DFT results

compound	symmetry	case	theory	remark	result	expt.
RbVN<sub>2</sub>	Fd-3m	neutral vanadium vacancy (Vac<sub>V</sub>), 32 atoms per supercell, pure elements as reference	PET-OMat-S+D3(BJ) (machine-learned potential)	-	formation energy E<sub>f</sub> 10.80 eV	-
MgZnS2	P3m1	(11-20) surface, 9.7 Å film	mBEEF	doubtful: it includes the strain energy of another functional's geometry	γ<sub>surf</sub> 0.50 J/m²	-
full-Heusler HfNi<sub>2</sub>Sn	Fm-3m	-	PBEsol	-	V/N 14.9 Å^3/atom	volume = 15.19 Å³/atom (diffraction)
MgLa2IrO6	-	(010) film, about 8 Å thick, with Se for the outermost O	r2SCAN	-	D(E) averaged from about 0.2 eV below to about 0.2 eV above E<sub>F</sub> 0.147 states/eV per atom; spin polarisation in the vicinity of the Fermi level 99.54 %; largest single-site spin moment (m<sub>max</sub>) 0.307 Bohr magnetons	-